[r2SCAN] Pr₃InO in Pm3̄m, (110) surface: work function Φ = 2.84 eV
[r2SCAN+rVV10] HgCd4Te5 in I-4: cell volume per atom = 34.6 Å3/atom
[r2SCAN] Y2CoRu3 in R-3m: elongation ratio of the Wulff shape = 1, equilibrium crystal shape (ECS) flatness = 1.02, percentage of total facet area from the dominant form in the equilibrium morphology = 22 %, average surface energy of the equilibrium crystal shape = 1.94 J/m2, ΔEf (5 nm particle) = -0.007 eV atom⁻¹, Wulff shape sphericity Ψ = 0.98
[r2SCAN] TiSnO4 in Pmn21, (011) surface: surface energy γ = 1.24 J/m2
[r2SCANh] ordered Rb₁.₅Na₀.₅RuO₄ in P3̄m1: calculated minimum direct energy gap = 2.33 eV, density = 4.04 g/cm^3, energy above the lowest-energy combination of other phases = 1 meV/atom
[r2SCAN+rVV10] Sr₆Pb₂O in P2₁/c: cell volume per atom = 32.7 Å3/atom
[HSE06] LiMg₄Sc(PO₄)₄ in P1̄: calculated VBM–CBM gap = 6.49 eV
[r2SCAN+rVV10] ordered Hg₀.₅Cd₀.₅S in P3m1: magnetic moment per atom = 0.00 μB per atom
[r2SCAN] GdCu₅ in P6/mmm, (101̄0) surface: H₂O adsorption energy (r2SCAN) = -0.91 eV, NH₃ adsorption energy (r2SCAN) = -0.95 eV, ΔEad(H₂O) − ΔEad(NH₃) from DFT with r²SCAN = 0.035 eV
[r2SCAN] SrRu₂B₂ in Fddd, (101) surface: work function Φ = 3.12 eV
[r2SCAN+rVV10] Sm₁₆Zn₇AlSb₃₂ in I4̄2m: cell volume per atom = 26.8 Å3/atom
[HSE06] Sb(TeO₃)Cl in Pnma: calculated minimum direct energy gap = 4.56 eV
[r2SCAN+U+rVV10] Mg₇Sb₁₀O₁₈Br₈ in P1̄: cell volume per atom = 18.8 Å3/atom
[r2SCAN] Fe-langasite Sr₃Fe₃TaSi₂O₁₄: E_f = -2.75 eV atom⁻¹
[r2SCAN] Lu₇Ru₂Te₂ in Imm2, (010) surface: work function Φ = 3.79 eV
[r2SCAN] RhGa5 in I4/mcm, (211) surface: surface energy γ = 0.95 J/m2
[r2SCAN] ordered BeCdSn₂As₀.₁₂₅P₃.₈₇₅ in P1, (010) surface (remark: may be polar): surface energy γ = 0.91 J/m2
[r2SCAN+rVV10] ordered Ga₀.₇₅Al₀.₂₅Sb in P4̄3m: density = 5.24 g/cm^3, energy above the lowest-energy combination of other phases = 2 meV/atom, E_coh per atom = 3.21 eV atom⁻¹
[r2SCAN+U] BiTiNbO₆ in P1: density = 6.11 g/cm^3, energy above the lowest-energy combination of other phases = 12 meV/atom
[PET-MAD, on structures that it relaxed and DFT didn't] Ni5O6 in C2/m, (10-1) surface (remark: on (10−1), with the saddle 0.43 eV below the gas): Ea(H₂O(g) dissociative adsorption, MLIP//MLIP) = 0.00 eV
[HSE06] LaCuOSe (lanthanum copper oxyselenide) in P4/nmm: cell volume per atom = 18.2 Å3/atom; vs lab value: volume = 18.19 Å³/atom (diffraction)
[the study of a defect in HSE06 (with r2SCAN's lattice and size correction)] ordered Hf₀.₇₅Zr₀.₂₅O₂ in P1, chlorine dopant on an oxygen site: HSE06 donor charge transition level below the conduction band minimum = 0.63 eV, EA − E_VBM of the defect (HSE06) = 5.21 eV, deepest defect level from the nearest band edge (HSE06) = 0.63 eV
[HSE06, as a correction to r2SCAN] CaFe2O4-type BaEr₂O₄, (001) surface (remark: about 1.8 eV less on a face of like energy; 4f levels left out): electron affinity (EA) from the HSE06 hybrid functional = 0.97 eV, HSE06 E_vac − E_VBM at the most stable surface = 5.78 eV
[the study of a defect in HSE06 (with r2SCAN+rVV10's lattice and size correction)] ordered GaSb₀.₇₅As₀.₂₅ in P4̄3m, interstitial zinc atom: HSE06 donor charge transition level below the conduction band minimum = 0.07 eV, deepest defect level from the nearest band edge (HSE06) = 0.07 eV